Simulation summary

Calculations on FeAl3O6 (No. 146) with r2SCAN+U, fully quasi-harmonic yield a mean linear thermal expansion at 300 K in the full quasi-harmonic approximation by r2SCAN+U of 6.1 10⁻⁶/K.
With PBEsol+U+V (U and V by linear response), we obtain for LaCoO3 (No. 2) (element: Co) a largest moment of an atom by PBEsol+U+V of 2.92 μB.
With r2SCAN+D4, we obtain for LuAc3Te6 (No. 167) a density of 7.65 g/cm³ and an energy above competing phases of 74 meV/atom.
Calculations on NaFe2O3 (No. 12) with r2SCAN+U yield a magnetic moment of 0.17 μB per atom.
Calculations on MnTa2O6 (No. 136) (double counting: following, kelvin: 600) with PBEsol+DMFT at 600 K, paramagnetic yield a paramagnet's gap by DMFT of 2.8 eV, a paramagnet's largest lasting local moment along one axis by DMFT of 4.8 μB and a largest instantaneous local moment along one axis by DMFT of 4.83 μB.
With DFT-r2SCAN, we obtain for V2O5 (No. 80) a density of 1.85 g/cm³, an energy above competing phases of 56 meV/atom and a cohesive energy of 5.78 eV/atom. As measured, V2O5 (Pmmn) has a density of 3.357 g/cm³ and a cohesive energy of 5.68 eV per atom (atomization enthalpy at 298 K, from measured heats, thermochemical cycle).
Calculations on HfNi2Si3 (No. 139) with DFT-r2SCAN yield a bulk modulus of 178 GPa.
With DFT-HSE06, we obtain for K3Te2Se (No. 189) a calculated least direct gap of 1.72 eV.
Calculations on K2PtI6 (No. 128) with DFT-PBE yield a formation energy of -0.76 eV per atom.
With DFT-PBE, we obtain for TaMn2 (Fd-3m) (no spin) a volume of 13.1 Å³ per atom. When TaMn2 (P63/mmc) is measured, the volume is 13.26 Å³/atom (diffraction).
Calculations on K2BaSbH (No. 123) with HSEsol yield a magnetic moment of 0.00 μB per atom.
Calculations on Th3Pt3Bi4 (No. 220) with DFT-r2SCAN yield a formation energy of -1.03 eV per atom.
With r2SCAN linear response, Monte Carlo, we obtain for RbAgPd2F6 (No. 155) (transition: Néel) a Néel temperature by linear response of 628 K.
With r2SCAN+U, we obtain for Bi2CuTiO6 (P21/c) a volume of 12.2 Å³ per atom.
Calculations on Be2GaPTe2 (No. 156) with DFT-r2SCAN yield a shear modulus of 47 GPa and a Young's modulus of 113 GPa.
Calculations on ordered TaTe0.5Se1.5 (No. 160) with rev-vdW-DF2 (remark: the magnetic order is undecided) yield a largest atomic moment of 0.10 μB, a magnetisation of 0.02 T, a size of the spin polarisation at Fermi level of 1 % and a lead of parallel spins over the best other order of -1 meV per magnetic atom.
Calculations on SrCdO2 (No. 141) with DFT-HSE06 yield a formation energy of -1.90 eV per atom.
With r2SCAN+D4, we obtain for RhIr2Te3Cl3 (No. 12) a formation energy of -0.54 eV per atom.
With DFT-r2SCAN, we obtain for K2AuIn (No. 63) a Bader charge of Au of -1.05 e.
With DFT-r2SCAN, we obtain for Hf6Re (No. 194) a volume of 21.5 Å³ per atom.
With r2SCAN+U, we obtain for MnWI5 (No. 40) a density of 4.44 g/cm³.
With r2SCAN+U, we obtain for Rb2Ni2F9 (Pm-3m) a largest atomic moment of 1.66 μB, a magnetisation of 0.00 T and a lead of parallel spins over the best other order of -4 meV per magnetic atom.
With DFT-HSE06, we obtain for NiOsO4 (P2/c) a band gap by HSE06 of 1.10 eV.
With DFT-r2SCAN, we obtain for Eu2SiO4 (No. 4) a largest atomic moment of 6.77 μB, a magnetisation of 1.59 T and a lead of parallel spins over the best other order of 4 meV per magnetic atom. In the lab, Eu2SiO4 (P21/c) shows an ordered moment of 6.36 μB (for Eu, saturation magnetization per Eu ion). In the lab, Eu2SiO4 (orthorhombic, Pnma) shows a saturation moment per atom of 1.86 μB (single crystal, 0 K).